* Cu<sub>2</sub>ZnPbO<sub>4</sub> (copper zinc lead oxide) (space group P-3m1): DFT (PBEsol) spin polarisation near the Fermi level -30.05 %, maximum site-projected spin moment 0.193 μ_B
* ZrV2N3 (space group C2/m): DFT (PBE) (remark: doubtful) spin polarisation near the Fermi level 3.75 %
* CoTiF<sub>6</sub> (cobalt titanium fluoride) (space group Fm-3m), constrained to the CoZrF<sub>6</sub> lattice: r2SCAN+rVV10 spin polarisation near the Fermi level -100 %, maximum site-projected spin moment 2.696 μ_B
* Bi<sub>2</sub>RuFeO<sub>6</sub> (bismuth ruthenium iron oxide) (space group R3), (0001) biaxial strain, ε = -1%: DFT (PBEsol) spin polarisation near the Fermi level 24.35 %, maximum site-projected spin moment 3.595 μ_B, E(ε) − E(0) 1.746 meV atom⁻¹, average in-plane normal stress (+ tensile, − compressive) -2.203 GPa
* Mn<sub>3</sub>Co<sub>6</sub>Ga<sub>2</sub>Si (manganese cobalt gallium silicide) (space group P-3m1): DFT (PBE) (remark: doubtful: the average over energy may be far from the value at the Fermi level itself, and can even change the other way) spin polarisation near the Fermi level 72.05 %
* VSrO<sub>2</sub>Se (space group P4/mmm), constrained to the SrNbO<sub>2</sub>Se lattice: DFT (LDA) (remark: doubtful) spin polarisation near the Fermi level 63.34 %, maximum site-projected spin moment 0.909 μ_B
* Pb<sub>2</sub>CeWS<sub>6</sub> (lead cerium tungsten sulfide) (space group P4/mmm): DFT (PBE) spin polarisation near the Fermi level 43.52 %
* Li<sub>3</sub>Co<sub>2</sub>NiO<sub>6</sub> (lithium cobalt nickel oxide) (space group C2/m), (001) biaxial strain, ε = -1.6%: DFT (PBEsol) spin polarisation near the Fermi level 39.73 %, maximum site-projected spin moment 0.810 μ_B, E(ε) − E(0) 3.917 meV atom⁻¹, average in-plane normal stress (+ tensile, − compressive) -4.640 GPa
* CrTiN<sub>2</sub> (chromium titanium nitride) (space group P4/mmm): DFT (PBEsol) (remark: doubtful) spin polarisation near the Fermi level 3.06 %
* NaCuVO<sub>4</sub> (sodium copper vanadium oxide) (space group Cmcm): DFT (PBEsol) spin polarisation near the Fermi level -60.02 %, maximum site-projected spin moment 0.603 μ_B
* Fe2Co2N (space group P4/mmm), -1.2% biaxial strain in the (001) plane: DFT (PBE) (remark: doubtful) spin polarisation near the Fermi level -41.47 %
* HgCu<sub>2</sub>SiO<sub>4</sub> (space group P-3m1): DFT (PBE) spin polarisation near the Fermi level -44.92 %, maximum site-projected spin moment 0.167 μ_B
* Nb<sub>2</sub>TiVO<sub>8</sub> (niobium titanium vanadium oxide) (space group Pmmm): DFT (r2SCAN) spin polarisation near the Fermi level 63.92 %, maximum site-projected spin moment 1.904 μ_B
* intermetallic ScFe<sub>3</sub>Mn<sub>3</sub>Sn<sub>6</sub> (space group P6mm), +1.5% biaxial strain in (0001), no Poisson relaxation: DFT (PBE) spin polarisation near the Fermi level -27.48 %, maximum site-projected spin moment 2.585 μ_B, E(ε) − E(0) 5.081 meV atom⁻¹, average in-plane normal stress (+ tensile, − compressive) 3.519 GPa
* Fe3Si (space group Pm-3n): TPSS spin polarisation near the Fermi level -13.55 %, maximum site-projected spin moment 2.234 μ_B [lab value: Fe3Si (Fm-3m): ordered moment = 1.2 μB (for Fe)]
* intermetallic PdNi<sub>5</sub> (space group R32), ferromagnetically ordered: DFT (PBE) spin polarisation near the Fermi level -70.82 %, maximum site-projected spin moment 0.700 μ_B
* cubic perovskite BaRuO3 (space group Pm-3m), +1% uniaxial strain along [111]: DFT (PBE) spin polarisation near the Fermi level -0.77 %
* Pr<sub>2</sub>CoTiO<sub>6</sub> (praseodymium cobalt titanium oxide) (space group Fm-3m): DFT (PBEsol) (remark: doubtful) spin polarisation near the Fermi level 99.96 %
* TaCrN<sub>2</sub> (tantalum chromium nitride) (space group Pmm2), constrained to the TaWN<sub>2</sub> lattice: DFT (PBE) (remark: doubtful) spin polarisation near the Fermi level 67.08 %
* ordered Ru<sub>2</sub>Si<sub>0.25</sub>Ge<sub>0.75</sub> (space group P-6m2): optB88-vdW spin polarisation near the Fermi level -17.63 %, maximum site-projected spin moment 0.787 μ_B
* L21 Co<sub>2</sub>ZnGe: SCAN (remark: doubtful) spin polarisation near the Fermi level 19.10 %
* LiCo<sub>6</sub>B<sub>4</sub> (lithium cobalt boride) (space group P-6m2), constrained to the LiCo<sub>6</sub>P<sub>4</sub> lattice: rSCAN spin polarisation near the Fermi level -42.94 %, maximum site-projected spin moment 1.651 μ_B
* CaTiCd4Sb4 (space group P2/m, No. 10): DFT (r2SCAN) spin polarisation near the Fermi level 61.44 %, maximum site-projected spin moment 1.502 μ_B
* Sr2SnRuO6 (space group I4/m, No. 87): DFT (PBE) spin polarisation near the Fermi level -99.66 %, maximum site-projected spin moment 1.412 μ_B
* cubic SrVO3 (space group Pm-3m), -1.5% biaxial strain in the (110) plane: SCAN (remark: doubtful) spin polarisation near the Fermi level 94.06 %, maximum site-projected spin moment 1.021 μ_B
* Ba<sub>2</sub>RuVO<sub>6</sub> (barium ruthenium vanadium oxide) (space group P4/mmm), uniaxially strained by +2% along [110]: DFT (PBE) (remark: doubtful) spin polarisation near the Fermi level -7.88 %
* Sr2ZrRuO6 (space group P4/mmm), at 4 GPa: DFT (PBE) spin polarisation near the Fermi level -36.82 %
* TiVO<sub>4</sub> (titanium vanadium oxide) (space group Pc): DFT (PBEsol) spin polarisation near the Fermi level 82.45 %, maximum site-projected spin moment 0.922 μ_B
* MnSb (manganese antimonide) (space group P6<sub>3</sub>/mmc): DFT (PBEsol) spin polarisation near the Fermi level -17.83 %, maximum site-projected spin moment 2.878 μ_B [lab value: ordered moment = 3.3 μB (NiAs type, powder, for Mn, 293 K, magnetic form factor extrapolated to zero scattering vector, neutron diffraction)]
* spinel Fe<sub>2</sub>ZnO<sub>4</sub> (space group Fd-3m), ferromagnetically ordered: WC spin polarisation near the Fermi level -4.78 %
* CePd2Ga2 (space group P4/nmm, No. 129), (110) biaxial strain, ε = +1.5%: DFT (PBEsol) spin polarisation near the Fermi level 47.79 %, maximum site-projected spin moment 0.578 μ_B, E(ε) − E(0) 1.364 meV atom⁻¹, average in-plane normal stress (+ tensile, − compressive) 1.225 GPa
* CaCo4O8 (space group R-3m): DFT (PBE) (remark: doubtful: the average over energy may be far from the value at the Fermi level itself, and can even change the other way) spin polarisation near the Fermi level -63.21 %